{"compound": "Sc-Rh-In compound Sc4RhIn", "space_group": "F-43m", "method": "PBEsol", "shear modulus [GPa]": 34, "Young's modulus E [GPa]": 89}
{"compound": "magnesium zirconium nitride MgZr5N6", "space_group": "C2/m", "method": "r2SCAN", "net spin moment [μB/atom]": 0.00}
{"compound": "Mg2HgF6", "space_group": "P42/mnm", "system": "(101) surface", "method": "r2SCAN", "specific surface energy [J m-2]": 0.64}
{"compound": "Sc3Se2S2", "space_group": "C2/m", "method": "phonons alone in r2SCAN, at 300 K", "conduction-electron mean free path at 300 K calculated with r2SCAN plus any correction for spin-orbit interaction [nm]": 8.8, "phonon contribution to the electrical resistivity at 300 K [μΩ·cm]": 32.77}
{"compound": "Cd4TeSe3", "space_group": "P-43m", "method": "a photodiode's simulation (drift-diffusion, with HSE06's gap and AMSET on r2SCAN's bands)", "photodetector bandwidth [GHz]": 13.74, "bandwidth-efficiency product [GHz]": 13.74, "J_sat [A/cm²]": 936.1, "quantum efficiency η at λ = 670 nm [%]": 100}
{"compound": "NiSb2O6", "space_group": "P42/mnm", "method": "r2SCAN", "largest local moment [μ_B]": 1.66, "saturation magnetization [T]": 0.00, "energy of the lowest non-ferromagnetic order relative to the ferromagnetic state [meV per magnetic atom]": -9, "expt.": "ordered moment = 1.6 μB (for Ni, 1.5 K, neutron powder diffraction)"}
{"compound": "BiCo2BP2O10", "space_group": "P21/m", "method": "Boltzmann equation in r2SCAN+U", "remark": "without scattering by spins", "r2SCAN+U Boltzmann-transport phonon thermal conductivity anisotropy factor (highest/lowest direction) at T = 300 K": 1.23, "r2SCAN+U phonon thermal conductivity at 300 K in the direction of poorest heat conduction [W m⁻¹ K⁻¹]": 3.15, "directionally averaged κ_L at 300 K (BTE, r2SCAN+U) [W m⁻¹ K⁻¹]": 3.48}
{"compound": "Ruddlesden–Popper Al2Nd2SrO7", "method": "HSE06", "remark": "4f levels left out", "computed E_g (direct) [eV]": 5.11}
{"compound": "vanadium telluride VTe", "space_group": "P4/nmm", "method": "HSE06", "computed electronic band gap [eV]": 0.43}
{"compound": "hafnium silicide HfSi2", "space_group": "Fddd", "method": "r2SCAN", "theoretical density [g/cm3]": 8.12, "energy relative to competing phases [meV atom⁻¹]": 88, "E_coh [eV atom⁻¹]": 5.72, "density of states at the Fermi level [per eV per atom]": 0.29, "expt.": "HfSi2 (C49, Cmcm): density = 7.97 g/cm³"}
{"compound": "Sn2SeS", "space_group": "P21/m", "method": "HSE06 with spin-orbit coupling", "computed electronic band gap [eV]": 0.93}
{"compound": "Li4Mg", "space_group": "R-3m", "method": "r2SCAN", "net spin moment [μB/atom]": 0.00}
{"compound": "Ba2GeTe2S2", "space_group": "P21/m", "method": "r2SCAN+rVV10 with the gap of HSE06, with independent particles", "thin-film extinction coefficient (k) at λ = 248 nm": 1.32, "optical constant n of the film at a wavelength of 248 nm": 3.03}
{"compound": "Ca2AsI", "space_group": "R-3m", "method": "r2SCAN's bands fitted to HSE06's (with spin-orbit coupling)", "E_g used (HSE06+SOC) [eV]": 2.15}
{"compound": "lutetium copper oxide LuCuO3", "space_group": "Pnma", "method": "AMSET without the carriers' screening of phonons (r2SCAN's bands fitted to HSE06's, with spin-orbit coupling)", "relative contribution of polar optical phonons to electron scattering in the pure crystal at 900 K [%]": 96, "n-type power factor anisotropy at 900 K (AMSET, best-axis peak over worst-axis value at the same doping)": 11.1, "AMSET power factor at 900 K and optimal electron doping along the most favourable axis [μW/(cm K²)]": 29.8, "electrical conductivity at an electron concentration of 10¹⁹ cm⁻³ and 900 K (AMSET) [S/cm]": 4, "AMSET carrier mobility at an n-type doping level of 10¹⁹ cm⁻³ and T = 900 K [cm²/(V s)]": 3}
{"compound": "thallium bismuth selenide TlBiSe2", "space_group": "R-3m", "method": "Meep, on r2SCAN+rVV10 with the gap of HSE06", "extinction ratio of the wire-grid polariser at a wavelength of 193 nm [dB]": 3.6, "WGP transmission T (λ = 193 nm) [%]": 18}
{"compound": "zirconium ruthenium boride ZrRu3B", "space_group": "Pm-3m", "method": "r2SCAN", "ΔH_f [eV atom⁻¹]": -0.50}
{"compound": "YWB4", "space_group": "Pbam", "method": "r2SCAN+rVV10", "computed E_g (direct) [eV]": 0.42}
{"compound": "iron aluminum silicide Fe3Al2Si4", "space_group": "Cmcm", "method": "r2SCAN", "ΔH_f [eV atom⁻¹]": -0.25}
{"compound": "titanium oxide Ti8O13", "space_group": "R-3", "system": "temperature: 300, bands: hse06, doping: 19", "method": "r2SCAN's bands fitted to HSE06's (with spin-orbit coupling)", "signed HSE06+SOC energy gap of the underlying bands (negative = overlap) [eV]": 0.51}
{"compound": "zinc aluminum oxide Zn2Al2O5", "space_group": "R3m", "method": "HSE06", "computed E_g (direct) [eV]": 3.98}
{"compound": "cinnabar (HgS)", "space_group": "P3221", "method": "HSE06", "computed electronic band gap [eV]": 2.21, "expt.": "band gap = 2.1 eV (red HgS)"}
{"compound": "scheelite-type ReRbO4", "method": "r2SCAN", "volume [Å^3/atom]": 18.8}
{"compound": "barium niobium oxide Ba2Nb5O9", "space_group": "P4/mmm", "method": "r2SCAN", "mean interband contribution to Im ε between 800 and 2500 nm": 10.1, "spectrally averaged (700–1350 nm) volume-normalised absorption of a small nanosphere in water [μm² per μm³]": 9.6, "spectrally averaged (400–700 nm) volume-normalised absorption of a small nanosphere in water [μm² per μm³]": 19.5}
{"compound": "pyrite-type MgSe2", "method": "evGW0 from r2SCAN", "E_g^dir (evGW₀) [eV]": 3.60}
{"compound": "wurtzite AlN", "space_group": "P63mc", "method": "PBEsol, with HSE06's band energies", "weighted mobility of holes [cm²/(V s)]": 120, "basal-plane hole mobility (tetragonal, trigonal or hexagonal crystal) [cm²/(V s)]": 28}
{"compound": "Ga2Ca3Ge4O14", "space_group": "P321", "method": "r2SCAN", "shear modulus [GPa]": 50, "Young's modulus E [GPa]": 132}
{"compound": "ZnBe2Se3", "space_group": "Cmc21", "method": "r2SCAN+rVV10", "theoretical density [g/cm3]": 4.74, "energy relative to competing phases [meV atom⁻¹]": 11, "E_coh [eV atom⁻¹]": 3.82}
{"compound": "B20 MnSi", "space_group": "P213", "system": "j: 1.1, double counting: fixed, bands: r2scan, kelvin: 600", "method": "r2SCAN+DMFT at 600 K with J = 1.1 eV and a fixed double counting, paramagnetic, with an assumed rate for phonons", "DMFT resistivity in the paramagnetic state at 600 K [μΩ·cm]": 212}
{"compound": "calcium ferrite-type Al2CaO4", "system": "temperature: 300, mass of: Al, mass: 69.7", "method": "Boltzmann equation in r2SCAN, with Al's mass set to 69.7", "coherence fraction κ_C/(κ_P + κ_C) at 300 K from r2SCAN BTE calculations with one element's mass modified [%]": 5.76, "four-phonon contribution to the total scattering rate of heat-carrying phonons at 300 K with one element's mass modified (BTE, r2SCAN) [%]": 2.5, "Λ_50 at 300 K (phonon BTE, r2SCAN, mass of one element changed) [nm]": 35.6, "κ_ph,a (300 K, r2SCAN BTE, modified mass for one atomic species) [W m⁻¹ K⁻¹]": 9.69, "r2SCAN lattice thermal conductivity κ_lat in the b direction at 300 K from the Boltzmann transport equation with one element's mass altered [W m⁻¹ K⁻¹]": 16.89, "κ_ph ∥ c (300 K, phonon BTE, DFT-r2SCAN, modified mass for one element) [W m⁻¹ K⁻¹]": 9.46}
{"compound": "cadmium zinc selenide Cd2ZnSe3", "space_group": "Cmc21", "method": "TASK", "computed TASK lowest direct band gap minus fundamental band gap [eV]": 0.00}
{"compound": "WSeS", "space_group": "P-3m1", "method": "r2SCAN+rVV10", "lattice thermal conductivity along the most conductive direction at 300 K (BTE, r2SCAN) [W m⁻¹ K⁻¹]": 81.39}